Calculated properties

compound, space group, system, method, remark, volume [Å³ per atom], experiment
tetragonal Cl5 Na2 Tl1, I4mm, -, r2SCAN, doubtful: two programs disagree under PBEsol, 40, -
triclinic Al2 C6 Cl10 N2 S4, P-1, -, PET-MAD-S 1.6+D3(BJ) (machine-learned potential), -, 22, "volume 22.63 Å³/atom (293 K, diffraction)"
TlFeF6, R-3, -, PBEsol, -, 14, -
Cu2In3Sn2, C2/m, -, HSE06, -, 22, -
WMnFeGa, P-43m, -, PBEsol, -, 12, -
AsOI, P-1, -, LDA, -, 23, -
hexagonal Ba1 Co3 Cu2, P6/mmm, -, HSEsol, -, 16, -
MgTl2CdF6, P4/mmm, at 3 GPa, r2SCAN, -, 15, -